Compound; Symmetry; Case; expt.; Theory; Result
Ba2ZrTiO6; Amm2; -; -; GGA-PBEsol; "unit-cell edge length a 8.063 Å; cell parameter along the b axis 5.832 Å; c-axis length 5.869 Å; mass per unit volume 6.134 g/cm3; average nearest-neighbor distance 2.117 Å; min. Ba–1NN distance 2.796 Å"
BaNiP₂O₇; No. 2; -; -; PBE+U; E_form -2.76 eV atom⁻¹
RuFeBr₆; -; 2D sheet, -0.8% biaxial strain in its plane; -; PET-OMat-S (machine-learned potential); "strain energy 6.757 meV atom⁻¹; mean normal membrane stress (tension positive) -0.896 N/m"
10H-ZnS; -; -1.5% uniaxial strain along [11-20]; unstrained ZnS (10-layer polytype, P63mc): volume = 19.76 Å³/atom (diffraction); GGA-PBEsol; average volume per atom 19.1 Å³ per atom